{"formula": "OsRuSb4", "sg": "P2/m", "xc": "r²SCAN", "computed VBM–CBM gap [eV]": 0.26}
{"formula": "LaCoP", "sg": "I41md", "xc": "GGA-PBEsol", "computed VBM–CBM gap [eV]": 0.00}
{"formula": "SrZnTeO5", "sg": "C2/c", "xc": "r²SCAN", "computed VBM–CBM gap [eV]": 2.50}
{"formula": "MgTiIrGa", "sg": "F-43m", "case": "+1% [111] uniaxial strain", "xc": "DD-r²SCANH", "computed VBM–CBM gap [eV]": 1.43}
{"formula": "Rb2InBiBrCl5", "sg": "P1", "xc": "evGW0@r²SCAN", "computed VBM–CBM gap [eV]": 4.05}
{"formula": "BAlAs2", "sg": "Pmm2", "case": "under biaxial strain of +3% in the (001) plane, other dimensions fixed", "xc": "HSE", "computed VBM–CBM gap [eV]": 0.92}
{"formula": "MgZr3", "sg": "Pm-3m", "xc": "mBEEF", "computed VBM–CBM gap [eV]": 0.00}
{"formula": "MoGeSi", "sg": "P4/mmm", "xc": "HSE", "computed VBM–CBM gap [eV]": 0.00}
{"formula": "HfSiC2", "sg": "Pmc21", "xc": "B3LYP", "computed VBM–CBM gap [eV]": 1.37}
{"formula": "wurtzite ZnTe", "case": "+3% [0001] uniaxial strain", "xc": "DD-RSH-CAM", "computed VBM–CBM gap [eV]": 2.23, "expt.": "ZnTe (P63mc): band gap 2.3 eV (nanostructure, micro-photoluminescence of single nanowires at room temperature)"}
{"formula": "ordered Hf0.5Zr0.5In0.5Al0.5", "sg": "P4mm", "case": "constrained to the HfTiInAl lattice", "xc": "GGA-PBEsol", "computed VBM–CBM gap [eV]": 0.00}
{"formula": "NbZrN", "sg": "P4/nmm", "xc": "HSE12+SOC", "computed VBM–CBM gap [eV]": 0.00}
{"formula": "ZrNb2CN2", "sg": "I4/mmm", "xc": "HISS", "computed VBM–CBM gap [eV]": 0.00}
{"formula": "Pb2ZnS3", "sg": "Immm", "xc": "HISS", "computed VBM–CBM gap [eV]": 0.81}
{"formula": "NbMoN", "sg": "P4/nmm", "xc": "PBEsol+DMFT", "computed VBM–CBM gap [eV]": 0.00}
{"formula": "Cs2AgBiCl6 double perovskite", "sg": "Fm-3m", "case": "-2.4% biaxial strain in the (001) plane, other dimensions held", "xc": "HSE", "computed VBM–CBM gap [eV]": 2.64, "expt.": "unstrained Cs2AgBiCl6 (double perovskite, Fm-3m): band gap 2.77 eV"}
{"formula": "MgTl2SiSe4", "sg": "I-42m", "case": "constrained to the MgTl2SiTe4 lattice", "xc": "HSE", "computed VBM–CBM gap [eV]": 1.52}
{"formula": "ZrTaSnS6", "sg": "P3m1", "case": "at p = 3 GPa", "xc": "TM", "computed VBM–CBM gap [eV]": 0.00}
{"formula": "ScNbS4", "sg": "P2/c", "xc": "r²SCAN", "computed VBM–CBM gap [eV]": 0.66}
{"formula": "Sr2CaPbTe4", "sg": "P2/m", "case": "+1.5% [001] uniaxial strain", "xc": "BEEF-vdW", "computed VBM–CBM gap [eV]": 2.12}
{"formula": "SrLu2S4", "sg": "Fd-3m", "xc": "HSEsol", "computed VBM–CBM gap [eV]": 3.54}
{"formula": "Zr3Sc3Ru2Pd4", "sg": "I4/mmm", "case": "+1.6% isotropic strain within the (110) plane", "xc": "GGA-PBEsol", "computed VBM–CBM gap [eV]": 0.00}
{"formula": "WRu3Al2", "sg": "P4/mmm", "case": "+2% isotropic strain within the (100) plane", "xc": "optB88-vdW", "computed VBM–CBM gap [eV]": 0.00}
{"formula": "BSeCl", "sg": "Amm2", "case": "+2% uniaxial strain along [010]", "xc": "LDA", "computed VBM–CBM gap [eV]": 1.70}